DFT results

compound & symmetry & case & functional & volume [Å^3/atom] & measured \\
\hline
Al2S3 & Cc & - & MACE-MPA-0+D3(BJ) (machine-learned potential) & 21 & - \\
Ti2ZrBa3O9 & P4/mmm & - & PBEsol & 13 & - \\
Li3N & P6/mmm & +0.5% uniaxial strain along [0001] & BLYP & 11 & unstrained Li3N (P6/mmm): volume 11.36 Å³/atom (diffraction) \\
ordered InP0.5As0.5 & P-4m2 & - & PBE+D3 & 27 & - \\
zinc-blende gallium monoarsenide & F-43m & - & RPBE & 25 & volume 22.59 Å³/atom (diffraction) \\
elemental antimony (Sb) & Pm-3m & - & PET-OMAD-S (machine-learned potential) & 29 & volume 31.55 Å³/atom (diffraction) \\
TaBiPb2O6 & Amm2 & - & PET-OMat-S (machine-learned potential) & 18 & - \\
Hf5ZrN6 & P2/m & +1% biaxial strain in the (001) plane & PET-OMat-S (machine-learned potential) & 12 & - \\
ordered Sc0.6Al0.4N & R-3m & biaxially strained by +2% in the (11-20) plane & SevenNet-0 (machine-learned potential) & 10 & - \\
Ge2Ga2Se5 & P-3m1 & - & rev-vdW-DF2 & 22 & - \\
ordered Si0.5Sn0.5 & F-43m & - & r²SCAN & 27 & - \\
ordered Si1.5Ge0.5C & I-4m2 & -0.8% [110] uniaxial strain & PET-OMAD-S (machine-learned potential) & 13 & - \\
HfZrTi2Si4 & Pm & -1% biaxial strain in the (001) plane & PET-OMat-S (machine-learned potential) & 16 & - \\
fluorite-type PtSn2 & Fm-3m & - & r²SCAN & 23 & volume 22.19 Å³/atom (diffraction) \\
SnPb4SeTe4 & R3m & - & GFN1-xTB (tight binding) & 28 & - \\
Rb2WO4 & C2/m & +1.5% biaxial strain in the (001) plane & PBEsol & 21 & unstrained Rb2WO4 (C2/m): volume 20.38 Å³/atom (diffraction) \\
Cr4OS3I4 & Pmm2 & - & LDA & 23 & - \\
CsCl-type ZrCu & - & biaxially strained by -1.5% in the (111) plane & PET-OMat-S (machine-learned potential) & 17 & - \\
Hf3SiO8 & C2/m & - & CHGNet 0.3.0 (machine-learned potential) & 11 & - \\
Ni2CoRuSi8 & Cm & - & SevenNet-0 (machine-learned potential) & 14 & - \\
Li2HfMoO6 & R3 & +1.6% biaxial strain in the (0001) plane & revPBE & 13 & - \\
Al3PAs2 & Cc & - & PBEsol & 22 & - \\
Tl5Th3 & Cmcm & biaxially strained by +0.5% in the (001) plane & MACE-MPA-0 (machine-learned potential) & 29 & - \\
nickel monoselenide (NiSe) & F-43m & - & PET-OMat-S (machine-learned potential) & 19 & NiSe (P63/mmc): volume 15.55 Å³/atom (diffraction) \\